DFT results

compound & space group & system & theory & remark & result & measured \\
\hline
Mo2SeS3 & - & sheet, -0.8% biaxial strain in its plane & r²SCAN & doubtful & ionization potential 5.70 eV & - \\
cubic perovskite cesium lead bromide & - & -1.2% uniaxial strain along [110] & CHGNet 0.3.0 (machine-learned potential) & - & volume 43.7 Å³ per atom & unstrained CsPbBr3 (Pm-3m): volume = 40.45 Å³/atom (diffraction) \\
monoclinic WHfNa2O6 & C2, no. 5 & - & GGA-PBE & - & mean distance from the Na site to its first shell of neighbours 2.395 Å & - \\
2H-gallium arsenide & - & - & GGA-PBE & - & computed smallest direct gap 0.171 eV & GaAs (zincblende, F-43m): band gap = 1.42 eV (300 K, spectroscopic ellipsometry) \\
orthorhombic Mn2MgSe3 & Cmcm, no. 63 & +1.5% biaxial strain in the (001) plane & GGA-PBEsol & - & computed band gap 0.83 eV & - \\
orthorhombic VAgK2Se4 & Fddd, no. 70 & - & GGA-PBE & - & computed band gap 0.99 eV & - \\
ZrNbSi2 & Immm & - & r²SCAN & - & density of states within about 0.2 eV of the Fermi level 0.420 states/eV per atom; mean Fermi velocity 6.315 10⁵ m/s & - \\
cubic molybdenum & Fm-3m, no. 225 & - & GGA-PBE & - & density of states within about 0.2 eV of the Fermi level 1.196 states/eV per atom; mean Fermi velocity 5.671 10⁵ m/s & - \\
L21 GaMnCo2 & - & - & PET-OMat-S (machine-learned potential) & without LO-TO splitting & highest zone-center phonon frequency 260 cm⁻¹ & GaMnCo2 (Fm-3m): highest zone-centre phonon = 260 cm⁻¹ (film, room-temperature infrared reflectance and transmittance) \\
GaAl2P3 & P3m1 & - & GGA-PBEsol & - & volume 20.4 Å³ per atom & - \\
Si3H & - & two-dimensional (2D) nanosheet, +1% biaxial strain in its plane & DFT-LDA & without LO-TO splitting & highest zone-center phonon frequency 2100 cm⁻¹ & - \\
tetragonal silver gallium sulfide & - & - & GGA-PBEsol & - & shear modulus (Hill average) 21.90 GPa; Young's modulus (Hill average) 59.70 GPa; elastic constant C11 94.24 GPa; elastic constant C12 65.18 GPa; elastic constant C13 62.69 GPa & shear modulus = 19 GPa, Young's modulus = 52 GPa, C11 = 87.9 GPa (chalcopyrite, Brillouin scattering), C12 = 58.4 GPa (tetragonal, single crystal, 298 K), C13 = 59.2 GPa (chalcopyrite, Brillouin scattering) \\
trigonal Nb3Hf3C4 & P3m1, no. 156 & - & MACE-MPA-0 (machine-learned potential) & without LO-TO splitting & highest zone-center phonon frequency 586 cm⁻¹ & - \\
trigonal Sn2ZrMg3O9 & P-3m1, no. 164 & - & DFT-LDA & - & computed smallest direct gap 1.477 eV & - \\
KLaTa2O6 & P4/mmm & - & SevenNet-l3i5 (machine-learned potential) & - & bulk modulus 183 GPa & - \\
δ-AuSn & P63/mmc & at 1 GPa & revTPSS & - & volume 22.2 Å³ per atom & AuSn (P63/mmc) at ambient pressure: volume = 22.35 Å³/atom (diffraction) \\